Calculated properties

At the r2SCAN+U level, V6O13 [C2/m] shows a formation enthalpy of -2.40 eV atom⁻¹. Experimentally, it has a formation enthalpy of -1062 kcal/mol (298 K).
According to r2SCAN+rVV10, tetragonal ZnAs2 [I4_1/amd] has a ρ of 5.31 g/cm³, a decomposition energy (negative if stable) of 78 meV/atom, an E_coh of 2.72 eV atom⁻¹ and a density of states at the Fermi level of 0.25 per eV per atom. Measurements on ZnAs2 (P21/c) find a density of 5.08 g/cm³.
At the r2SCAN+rVV10 level, CrWTe4 [P-6m2] shows a calculated E_gap of 0.00 eV.
According to r2SCAN meta-GGA, cubic Al4Cr [Im-3m] has a net magnetization of 0.00 μB per atom.
At the r2SCAN meta-GGA level, tetragonal Al2Ir2Eu [P4/nmm] shows an average volume per atom of 18.4 A^3/atom.
According to r2SCAN meta-GGA, tetragonal Hf3Si2 [P4/mbm] has an average volume per atom of 17.9 A^3/atom.
According to r2SCAN meta-GGA, CuHg2BS4 [I-4] has an average volume per atom of 19.2 A^3/atom.
At the r2SCAN meta-GGA level, PbSb2O6-type CaSb2O6 [P-31m] shows a bulk modulus of 110 GPa.
According to r2SCAN meta-GGA, the hexagonal Ni7Gd3B2(10-13) surface [P6_3/mmc] has a surface energy σ of 1.73 J/m².
According to r2SCAN meta-GGA, the orthorhombic Zn2PdGd(1 1 2) surface [Cmcm] has a vacuum work function of 3.76 eV.
According to the RPA on the volume (on PBEsol's orbitals), monoclinic InNaSi2O6 [C2/c] has an equilibrium volume V0 within the random phase approximation (RPA) of 11.65 A^3/atom. As measured, InNaSi2O6 (C2/c) has a volume of 11.59 Å³/atom (diffraction).
According to r2SCAN meta-GGA, Mn2Pd5Zn [Pbam] has a net magnetization of 1.12 μB per atom.
According to r2SCAN meta-GGA, the (120) surface of Cu2MnSiSe4 [Pmn21] has a surface energy σ of 0.25 J/m².
At the r2SCAN meta-GGA level, orthorhombic Ni4La3Si4 [Immm] shows a ρ of 6.24 g/cm³, a decomposition energy (negative if stable) of 11 meV/atom, an E_coh of 5.21 eV atom⁻¹ and a density of states at the Fermi level of 0.78 per eV per atom.
At the r2SCAN meta-GGA level, Cu3AsS4 [P-43m] shows a formation enthalpy of -0.27 eV atom⁻¹. Experiment gives Cu3AsS4 (enargite, Pmn21) a formation enthalpy of -179 kJ/mol (298.15 K).
At the PBEsol+DMFT at 600 K with a fixed double counting, paramagnetic level, Fe6Ga2B [Fm-3m] (double counting: fixed, bands: pbesol, kelvin: 600) shows a paramagnetic DMFT band gap of 0.0 eV, a correlation-induced mass enhancement calculated with DMFT of 3.29, a DMFT electronic specific heat coefficient per formula unit of 233.6 mJ/(mol K²), a largest persistent on-site moment along one axis in the paramagnetic DMFT solution of 1.40 Bohr magnetons and a max. local √⟨m_z²⟩ (DMFT) of 2.16 Bohr magnetons.
According to HSE06 hybrid DFT, Na2CoGaO4 [Pc] has a calculated E_gap of 3.13 eV.
According to r2SCAN meta-GGA, orthorhombic KTeF5 [Pbcm] has a shear modulus of 9 GPa and a Young's modulus of 23 GPa.
At the r2SCAN+rVV10 level, rhombohedral CaBa2B6O12 [R-3] shows a shear modulus of 27 GPa and a Young's modulus of 70 GPa.
At the r2SCAN meta-GGA level, monoclinic CuBSeS [Cc] shows a net magnetization of 0.00 μB per atom.
According to r2SCAN meta-GGA, Th4NiGe8 [Pmm2] has an average volume per atom of 22.1 A^3/atom.
At the HSE06 hybrid DFT level, rhombohedral ScLiSe2 [R-3m] shows a calculated E_gap of 2.00 eV.
At the r2SCAN+U+rVV10 level, Co3Al2Si3O12 [Ia-3d] shows a formation enthalpy of -2.63 eV atom⁻¹.
At the r2SCAN meta-GGA level, Mg3HgTe4 [P-43m] shows an average volume per atom of 34.2 A^3/atom.
According to r2SCAN+rVV10, tetragonal ZnHgMg2Se4 [I-42m] has a bulk modulus of 55 GPa.
According to r2SCAN meta-GGA, hexagonal AlNb2B6 [P6/mmm] has a shear modulus of 162 GPa and a Young's modulus of 400 GPa.
According to PBEsol+DMFT at 600 K with U = 8.1 eV, paramagnetic, cubic RuCdBa2O6 [Fm-3m] (u: 8.1, double counting: following, bands: pbesol, kelvin: 600) has a paramagnetic DMFT band gap of 0.0 eV, a correlation-induced mass enhancement calculated with DMFT of 2.28, a DMFT electronic specific heat coefficient per formula unit of 64.9 mJ/(mol K²), a largest persistent on-site moment along one axis in the paramagnetic DMFT solution of 1.51 Bohr magnetons and a max. local √⟨m_z²⟩ (DMFT) of 2.148 Bohr magnetons.
According to r2SCAN meta-GGA, tetragonal Cu4Nb5Si4 [I4/m] has a net magnetization of 0.00 μB per atom.
According to HSE06 hybrid DFT, Si2(CN2)N2 [Aea2] has a calculated E_gap of 5.77 eV.
At the r2SCAN meta-GGA level, tetragonal SnZn2Hf [P4/mmm] shows a bulk modulus of 106 GPa.
At the r2SCAN meta-GGA level, the hexagonal IrFe3(20-21) surface [P-6m2] shows a surface energy σ of 2.05 J/m².
According to r2SCAN meta-GGA, the monoclinic Ca2Si5N8(1 1 0) surface [Cc] (remark: may be polar) has a surface energy σ of 2.24 J/m².